DFT results

We ran HSE06 on LaInPo₂ (Amm2) and found that its calculated band-gap energy is 0.36 eV.
When PbBiInCl6 (P-31c) is calculated with HSE06, the calculated band-gap energy is 2.89 eV.
We ran HSE06 on Na4Nd3TmS8 (R-3m) (remark: 4f levels left out) and found that its calculated band-gap energy is 3.04 eV.
When KLiAgF₆ (C2) is calculated with HSE06, the calculated band-gap energy is 2.20 eV.
We ran r2SCAN on Li₃BaReN₃ (R-3) and found that its calculated band-gap energy is 0.98 eV.
When Li₇IrO₆ (R3) is calculated with HSE06, the calculated band-gap energy is 1.60 eV.
We ran GW (G0W0 from r²SCAN) on α-Bi2O3 (P21/c) and found that its calculated band-gap energy is 3.59 eV. As measured, it has a band gap of 2.8 eV (approximate).
We ran HSE06 on Rb₂B₂Se₇ (C2/c) and found that its calculated band-gap energy is 2.82 eV.
We ran HSE06 on TlV2Cl6 (C2/m) and found that its calculated band-gap energy is 0.91 eV.
We ran HSE06 on SrC₂-II (C2/c) and found that its calculated band-gap energy is 3.48 eV.
We ran r2SCAN on K₃LiSiO₄ (P2₁/c) and found that its calculated band-gap energy is 4.56 eV.
We ran HSE06 on Mn₂Fe₅Si₈O₂₄ (Pnnm) and found that its calculated band-gap energy is 1.64 eV.
When NbWMo₂ (P4/mmm) is calculated with r2SCAN, the calculated band-gap energy is 0.00 eV.
We ran HSE06 on YMnO3 (P21/c) and found that its calculated band-gap energy is 3.14 eV. Experiment gives YMnO3 (hexagonal, P63cm) an optical gap of 1.28 eV (single crystal, 298 K, absorption edge).
We ran r2SCAN on VCo8 (I4/mmm) and found that its calculated band-gap energy is 0.00 eV.
We ran HSE06 on Na₂Cu₂Si₄O₁₁ (P-1) and found that its calculated band-gap energy is 4.45 eV.
We ran HSE06 on Ba₂AuBi₂ (C2/m) and found that its calculated band-gap energy is 0.00 eV.
We ran r2SCAN on La₂Fe₂Si₂C (C2/m) and found that its calculated band-gap energy is 0.00 eV.
When Na₄MnSn₃S₈ (R-3m) is calculated with HSE06, the calculated band-gap energy is 0.00 eV.
When La₂Pd₄AlSn (P-3m1) is calculated with r2SCAN, the calculated band-gap energy is 0.00 eV.
We ran HSE06 on BPS₄ (I222) and found that its calculated band-gap energy is 3.09 eV. Experiment gives BPS4 (alloy, Ibam) a band gap of 3.3 eV (UV-vis-NIR spectroscopy).
When GaRhF₆ (C2/m) is calculated with r²SCAN+rVV10, the calculated band-gap energy is 2.23 eV.
When LaCrGeO₅ (Pbam) is calculated with HSE06, the calculated band-gap energy is 4.24 eV.
We ran r2SCAN on Ti₄MoN₄ (I4/m) and found that its calculated band-gap energy is 0.00 eV.